Q: What does r2SCAN+rVV10 give for the rhombohedral CrTiC2 (11-20) surface in R-3m, #166 (5.9 Å film)?
A: The workfunction is 4.0 eV.

Q: What does r2SCAN+D3(BJ) give for 1T-tantalum disulfide?
A: The average DOS within approximately ±0.4 eV of the Fermi level is 0.447 states/eV per atom.

Task: estimate the GGA-PBEsol result for a (100) film of ZrTaN (about 8 Å thick, with Hf for the outermost Zr).
Answer: average DOS within approximately ±0.2 eV of the Fermi level 0.825 states/eV per atom

Q: What does GGA-PBE give for the neutral Vac(Sn) defect (next to 1 Ge and 3 Si) in trigonal Sn2GeSi in P3m1, #156 (under -0.75% of biaxial strain in the (0001) plane, 36-atom cell)?
A: The mean radial displacement of the defect's first coordination shell (positive outward) is -0.782 angstrom and the max. displacement of host atoms is 2.587 angstrom.

Task: estimate the LDA result for a sheet of monoclinic MoTe2 (molybdenum ditelluride) in P21/m, #11 (1 layer).
Answer: average DOS within approximately ±0.2 eV of the Fermi level 0.263 states/eV per atom

Task: estimate the r²SCAN result for the hcp copper (0001) surface (10.3 Å film).
Answer: average DOS within approximately ±0.2 eV of the Fermi level 0.339 states/eV per atom

Task: estimate the GGA-PBEsol result for the rhombohedral TiHfC (11-20) surface in R3m, #160 (6.3 Å film).
Answer: average DOS within approximately ±0.2 eV of the Fermi level 0.977 states/eV per atom

Q: What does GGA-PBEsol give for the monoclinic AlIn2P3 (010) surface in Cc, #9 (6.1 Å film)?
A: The calculated lowest direct band-gap energy E_dir is 0.809 eV.

Q: What does revPBE give for the rhombohedral AlScMgO4 (11-20) surface in R3m, #160 (6.5 Å film)?
A: The electron affinity is 1.7 eV.

Q: What does PBE+D3(BJ) give for trigonal In6PAs3Sb2 in P3m1, #156?
A: The average DOS within approximately ±0.4 eV of the Fermi level is 0.474 states/eV per atom.

Task: estimate the GGA-PBEsol result for tetragonal Pb4SeSTe2 in P4/mmm, #123.
Answer: mixing energy relative to Pb2SeTe and Pb2STe in the P4/mmm structure 1.823 meV/atom

Q: What does r2SCAN+D3(BJ) give for the neutral Vac(Mo) defect in trigonal MoTaS3Se in P3m1, #156 (24-atom cell)?
A: The mean radial displacement of the defect's first coordination shell (positive outward) is 0.069 angstrom and the max. displacement of host atoms is 0.083 angstrom.

Task: estimate the GGA-PBE result for hexagonal MoN (molybdenum mononitride) in P63/mmc, #194.
Answer: volume 10 Å3/atom
Experiment gives MoN (P63mc) a volume of 10.01 Å³/atom (diffraction).

Q: What does GGA-PBEsol give for Bi substituting for Sn in SnSiO4 in Cmmm (1 in 4)?
A: The calculated maximum bandgap in the neighbourhood of the Fermi energy is 0.963 eV and the calculated gap between the highest occupied and lowest unoccupied levels is 0.000 eV.

Task: estimate the HSE result for the neutral Vac(O) defect (4-fold site) in cubic TiHf3O8 in P-43m, #215 (24-atom cell).
Answer: calculated maximum bandgap in the neighbourhood of the Fermi energy 2.942 eV and calculated gap between the highest occupied and lowest unoccupied levels 1.937 eV

Q: What does GLLB-SC give for a sheet of monoclinic SnPbBr4 in C2/m, #12 (1 layer)?
A: The calculated lowest direct band-gap energy E_dir is 4.377 eV.